DFT results

The reaction Mo(NtBu)2(NMe2)2 → C12H29MoN4* + H* (by C-H scission, with the H going to the surface's N; Mo(NtBu)2(NMe2)2 = bis(tert-butylimido)bis(dimethylamido)molybdenum) on bare TiN(100) surface (1.78 nm² cell, gas at 10 Pa) was studied in transition-state theory on rev-vdW-DF2//r2SCAN+rVV10 (remark: this method missed its lab check on sticking probabilities; other bonds change too; with estimated vibrations), where its log10(k/s⁻¹) from the adsorbed state at 250 °C equals -3.7.

Within optB88-vdW//rev-vdW-DF2, HCN_ads on iridium (211) (remark: the same calculation in rev-vdW-DF2 missed its lab check) is found to have an energy of adsorption (negative = exothermic) of -1.92 eV and a formation energy referenced to gas-phase CH4, NH3 and H2 of 1.18 eV.

La4Pb3 (I-43d) was studied in r²SCAN, where its unit-cell edge length a equals 9.931 Å. When La4Pb3 (I-43d) is measured, a = 9.819 Å (diffraction).

Within r2SCAN+rVV10, isolated Cr_ad on θ-TaN(0001) (clean, Ta termination) (remark: this method missed its lab check on metal adatoms; the program warned about an electronic state; the slab's magnetism may be an artefact) is found to have an atomic adsorption energy with respect to the isolated atom (negative means binding) of -3.493 eV.